Simulation summary

According to DFT-PBE, Tm2S3 (Ia-3) has a ΔEf of -2.10 eV per atom. At the DFT (LDA) level, tetragonal CoLaGe3 (I4mm) shows a ΔEf of -0.70 eV per atom. According to rVV10, garnet-type Al2Co3Si3O12 has a ΔEf of -2.32 eV per atom. At the revPBE level, orthorhombic WBi2O6 (Pca21) shows a ΔEf of -1.56 eV per atom. Experimentally, WBi2O6 (Pca21) has a formation enthalpy of -1441 kJ/mol (oxide-melt solution calorimetry). According to DFT-PBEsol, cubic PrB6 (Pm-3m) has a ΔEf of -0.48 eV per atom. At the DFT-r2SCAN level, cubic PdMn (Pm-3m) shows a ΔEf of -0.55 eV per atom. According to PBE0, cubic TiRu2Ge (Fm-3m) has a ΔEf of -1.03 eV per atom. According to PBE0, hexagonal Cs2W3O12Te (P63) has a ΔEf of -2.01 eV per atom. At the rVV10 level, orthorhombic YF3 shows a ΔEf of -4.33 eV per atom. In the lab, it shows a formation enthalpy of -1718.8 kJ/mol, or -4.4535 eV/atom (298 K). According to DFT-r2SCAN, cubic NdB6 (Pm-3m) has a ΔEf of -0.54 eV per atom. Experiment gives it a formation enthalpy of -327 kJ/mol (at 298 K). At the DFT (LDA) level, monoclinic AuTeI (P21/c) shows a ΔEf of -0.09 eV per atom. According to vdW-DF3-opt2, cubic VTl3S4 (I-43m) has a ΔEf of -0.65 eV per atom. At the MS2 level, B1 MgO shows a ΔEf of -2.81 eV per atom. Experimentally, it has a formation enthalpy of -3.12 eV/atom (from combustion enthalpy of the element). At the DFT-HSE06 level, orthorhombic VOCl (Pmmn) shows a ΔEf of -2.34 eV per atom. Experiment gives it a formation enthalpy of -607 kJ/mol, or -2.097 eV/atom (298.15 K). At the HSEsol level, monoclinic SmNaP2S6 (P21/c) shows a ΔEf of -1.07 eV per atom. At the r²SCAN-L level, cubic BAs (F-43m) shows a ΔEf of -0.07 eV per atom. At the r²SCAN+D3 level, inverse spinel CuFe2O4 (Imma) (remark: D3 may have made this false) shows a ΔEf of -1.41 eV per atom. As measured, CuFe2O4 (phase not stated) has a formation enthalpy of -230.69 kcal/mol (single crystal, 298 K). At the DFT-r2SCAN level, monoclinic LaCsP4O12 (P21) shows a ΔEf of -2.67 eV per atom. According to PBE+D3, monoclinic Cu2GeS3 (Cc) has a ΔEf of -0.33 eV per atom. When it is measured, the formation enthalpy is -214 kJ/mol, or -0.369 eV per atom (by electromotive force measurements). At the rev-vdW-DF2 level, tetragonal SrO2 (I4/mmm) shows a ΔEf of -2.09 eV per atom. When it is measured, the formation enthalpy is -633.6 kJ/mol (298 K, Kubaschewski thermochemical tables). According to DFT-PBE, monoclinic CuP2 (P21/c) has a ΔEf of -0.14 eV per atom. Measurements on it find a formation enthalpy of -121 kJ/mol, or -0.418 eV/atom (298.15 K). At the BEEF-vdW level, hexagonal Laves phase Os2Y shows a ΔEf of -0.30 eV per atom. Experiment gives Os2Y (P63/mmc) a formation enthalpy of -74.4 kJ/mol, or -0.257 eV/atom (powder, direct synthesis calorimetry at 1473 K). According to B3LYP, tetragonal LuLiF4 has a ΔEf of -4.04 eV per atom. At the HSE06+D3 level, Tm2ZnS4 (Pnma) shows a ΔEf of -1.97 eV per atom. At the PET-OMat (a learned potential that was trained on PBE), at its own relaxed structure and not DFT's level, L21 InMnNi2 shows a ΔEf of -0.09 eV per atom. Experiment gives it a formation enthalpy of -0.2539 eV/atom (298 K, direct reaction calorimetry). According to LAK, filled skutterudite Fe4CeP12 (Im-3) has a ΔEf of -0.34 eV per atom. At the DFT-HSE06 level, NaCl-type HoN shows a ΔEf of -1.84 eV per atom. In experiments on it, the formation enthalpy is -356 kJ/mol (rock salt). According to B3LYP, C49 ZrSi2 has a ΔEf of -0.47 eV per atom. In the lab, it shows a formation enthalpy of -159 kJ/mol (C49, 298 K). At the OFR2 level, α-Ta5Si3 (I4/mcm) shows a ΔEf of -0.60 eV per atom. Measurements on it find a formation enthalpy of -0.434 eV/atom (298 K). At the optB88-vdW level, cubic ZrB12 (Fm-3m) shows a ΔEf of -0.23 eV per atom. At the revPBE level, orthorhombic InSmBa2Se5 (Cmc21) shows a ΔEf of -1.60 eV per atom. According to DFT (LDA), orthorhombic FeHoO3 has a ΔEf of -2.78 eV per atom. Measurements on it find a formation enthalpy of -1364 kJ/mol (298.15 K, solid-state electrochemical cells and DSC).